Calculated properties

Li2ZnGe (F-43m), (110) surface, 10.8 Å film | DFT-LDA (remark: doubtful: it includes the strain energy of another functional's geometry) | surface energy per unit area: 1.02 J/m^2
inverse perovskite LiBaF3, neutral missing Ba atom (VBa), 40-atom cell, from the pure elements | r2SCAN meta-GGA | formation energy E_f: 14.25 eV
GaAlN2 (P3m1), O substituting for N (next to 3 Al and 1 Ga), 1 in 18 | SevenNet-0+D3(BJ) (machine-learned potential) | substitution energy E_sub: -1.73 eV
ordered CsCl0.5I0.5(10-10) (R-3m), 10.1 Å film | DFT-LDA | surface energy per unit area: 0.30 J/m^2
Cu1 Ga8 Y2 (Cmmm), substitutional Al impurity at the Ga site (AlGa) (site 2 of 3), 1 in 24 | r2SCAN meta-GGA | unit-cell parameter a: 6.067 Å | b lattice parameter: 6.079 Å | unit cell dimension c: 10.92 Å | ⟨d_NN⟩ (dopant site, 12-fold coordination): 3.012 Å | relative variation of the volume per atom: 0.015 %
Cd2 Hg3 Te6 Zn1(010) (Cm), 6.7 Å film | DFT-LDA | mean distance to the closest neighbouring atom: 2.689 Å | slab thickness d between the centres of the outermost atoms: 4.940 Å | smallest interatomic separation: 2.595 Å
C1 O1 Zr2(110) (P4/mmm), 6.9 Å film | DFT (PBEsol) | density of states within about 0.2 eV of the Fermi energy: 0.386 states/eV per atom
Ag1 Cd1 (P-6m2) | DFT (PBEsol) | volume per atom: 18.2 A^3/atom; vs measured: Ag1 Cd1 (Pm-3m): volume = 18.46 Å³/atom (diffraction)